First-principles data

| compound | space group | system | lab value | functional | V/N [A^3/atom] |
|---|---|---|---|---|---|
| Sr$_2$Se$_3$ (strontium selenide) | I4$_1$md | - | - | HSE | 28 |
| InAl$_2$BP$_4$ | R3m | at a pressure of 4 GPa | - | PET-OMat-S (machine-learned potential) | 19 |
| CrVO4-type GaPO$_4$ | - | - | GaPO4 (P3121): volume = 12.60 Å³/atom (173 K, diffraction) | vdW-DF-C09 | 10 |
| InAlGe$_2$ (indium aluminum germanide) | P4/mmm | - | - | optB88-vdW | 22 |
| WIr5 | Cmmm | - | - | r²SCAN+SOC | 14 |
| NaClF | I4/mmm | - | - | LDA | 16 |
| Pt-Cu-Ni compound Pt$_2$Cu$_5$Ni | I4/mmm | biaxial ε$_∥$ = +2%, (100) plane | - | BEEF-vdW | 13 |
| Li-Nb-Fe-Sn compound LiNbFeSn | F$\bar{4}$3m | - | - | mBEEF | 14 |